First-principles data

- Ta2TiVC4 (space group P2/m, no. 10): PBEsol calculated band gap 0.00 eV
- Pb2ZrSnO6 (space group R3m, no. 160): HSE06@PBE calculated band gap 4.45 eV
- δ′-NbN, -1% (11-20) biaxial strain: r²SCAN calculated band gap 0.00 eV [expt.: unstrained NbN (Fm-3m): band gap 0 eV (a metal, no gap)]
- BaPbSn2O6 (space group P4/mmm, no. 123), [110]–[001] shear strain: +1.2%: r2SCAN+D3(BJ) calculated band gap 2.01 eV
- MoAs2 (space group I4/mmm, no. 139): LDA calculated band gap 0.00 eV [expt.: MoAs2 (C2/m): band gap 0 eV (a metal, no gap)]
- Na3Cl2Br (space group I4/mmm, no. 139), +3% biaxial (110) strain at constant perpendicular cell length: HSE06@PBE calculated band gap 5.66 eV
- elpasolite Cs2LiYCl6 (space group Fm-3m, no. 225): LDA calculated band gap 4.70 eV [expt.: band gap 7.5 eV (estimate from optical spectroscopy)]
- La3Ti3Al2C2 (space group P4mm, no. 99): PBE calculated band gap 0.00 eV
- BaWP2O8 (space group C2/m, no. 12): WC calculated band gap 0.00 eV
- SnZnS2 (space group Pm): mBJ calculated band gap 0.29 eV
- HfPtS4 (space group P2/m, no. 10): HSE06 calculated band gap 1.38 eV
- TiZrS4 (space group P3m1, no. 156), uniaxial strain ε = -0.75% along [11-20]: GW (G0W0@PBE) calculated band gap 0.93 eV
- Ca3Ag3P2As (space group P-6, no. 174), uniaxial strain ε = -1% along [1-100]: PBEsol calculated band gap 0.00 eV
- GeBi2Te4, 2D sheet, uniaxially strained in-plane by -0.5%, normal to a shortest lattice vector: revPBE calculated band gap 0.37 eV
- Ge3Sn3N8 (space group P-6, no. 174): HSE06@PBE calculated band gap 1.73 eV
- Ba4HfSnO8 (space group C2/m): HSE06@PBE calculated band gap 5.04 eV